DFT results

rhenium ruthenium boride Re$_{2}$Ru$_{5}$B$_{13}$ (P3m1, #156)
functional: r²SCAN
volumetric mass density: 9.35 g/cm3
E$_{hull}$ (compound itself excluded from the hull): 8 meV atom⁻¹
E$_{coh}$: 6.72 eV/atom
N(E$_{F}$): 0.24 per eV per atom

zinc iron fluoride ZnFe$_{4}$F$_{14}$ (C2, #5)
functional: r2SCAN+U
magnetization M: 0.00 Bohr magnetons per atom

inverse trirutile Cr2WO6 (P42/mnm)
functional: r2SCAN+U
magnetization M: 0.00 Bohr magnetons per atom

Sr2FeOsO6 (Fm-3m)
functional: r2SCAN+U
magnetization M: 0.00 Bohr magnetons per atom

La3Pt4Zn4 (Immm)
functional: GGA-PBE
volumetric mass density: 10.57 g/cm3
E$_{hull}$ (compound itself excluded from the hull): -29 meV atom⁻¹
E$_{coh}$: 4.46 eV/atom
N(E$_{F}$): 0.52 per eV per atom

orthorhombic Sb$_{2}$S$_{3}$
functional: GGA-PBE
cell volume per atom: 26.6 Å³/atom
experiment: volume 24.33 Å³/atom (225 K, diffraction)

nickel zinc germanide Ni$_{5}$Zn$_{2}$Ge (Pmm2, #25)
functional: r²SCAN
formation energy per atom: -0.19 eV/atom

SmSb2Te (Cmcm, No. 63)
functional: r²SCAN
volumetric mass density: 7.07 g/cm3
N(E$_{F}$): 0.404 per eV per atom

FeBrCl$_{2}$ (C2/m, #12)
functional: r2SCAN+U+rVV10
cell volume per atom: 24.6 Å³/atom

cubic perovskite PbTiO$_{3}$
functional: HSE
calculated direct band gap: 2.74 eV

AgCoF3 (P-1)
functional: r2SCAN+U
cell volume per atom: 13.9 Å³/atom

PtZn$_{3}$Al intermetallic (P2$_{1}$3, #198)
functional: r2SCAN+rVV10
volumetric mass density: 9.62 g/cm3
E$_{hull}$ (compound itself excluded from the hull): 71 meV atom⁻¹
E$_{coh}$: 3.39 eV/atom
N(E$_{F}$): 0.17 per eV per atom